First-principles data

* Be8Ta3Ti (#69): PBEsol bulk modulus 165 GPa
* Hf3S5Te (#156), +1.2% biaxial strain in the (0001) plane: rev-vdW-DF2 volume 23.6 Å³ per atom
* tetragonal spinel ZnV2O4, at 4 GPa: BEEF-vdW magnetic moment 0.00 μB per atom
* Zr3Co4Ge2Si2 (#71): r²SCAN+rVV10 formation energy -0.74 eV per atom
* LaNiO3 (Imma): RPA@r²SCAN energy relative to the R-3c structure 2.33 meV/atom
* Ru9Ni (#187), -3.6% biaxial strain in the (0001) plane: PBEsol (remark: doubtful: the k-mesh, or the interpolation on it, may be too coarse) density of states within about 0.2 eV of the Fermi level 0.860 states/eV per atom
* VMnFeSn (F-43m): LDA volume 12.5 Å³ per atom
* CuAu-type copper indium sulfide, +1% uniaxial strain along [110], other dimensions held: PBEsol energy relative to the unstrained cell 0.468 meV/atom, uniaxial stress, positive in tension 0.934 GPa
* ZrVMoN3 (#107): MACE-MPA-0 (machine-learned potential) shear modulus (Hill average) 81.45 GPa, Young's modulus (Hill average) 221.3 GPa, elastic constant C11 440.5 GPa, elastic constant C12 254.0 GPa, elastic constant C13 145.9 GPa, elastic constant C33 402.4 GPa
* HgMgSeTe (#160): PBEsol0 calculated band gap 1.27 eV
* α-tetrafluoromethane (#15), at 2 GPa: PBEsol+D3(BJ) volume 10.6 Å³ per atom; vs expt.: CF4 (C2/c) at ambient pressure: volume = 13.28 Å³/atom (diffraction)
* Mo2VReTe8 (#44), +2% biaxial strain in the (010) plane: rev-vdW-DF2 (remark: doubtful: two programs disagree under rev-vdW-DF2) energy relative to the unstrained cell 8.820 meV/atom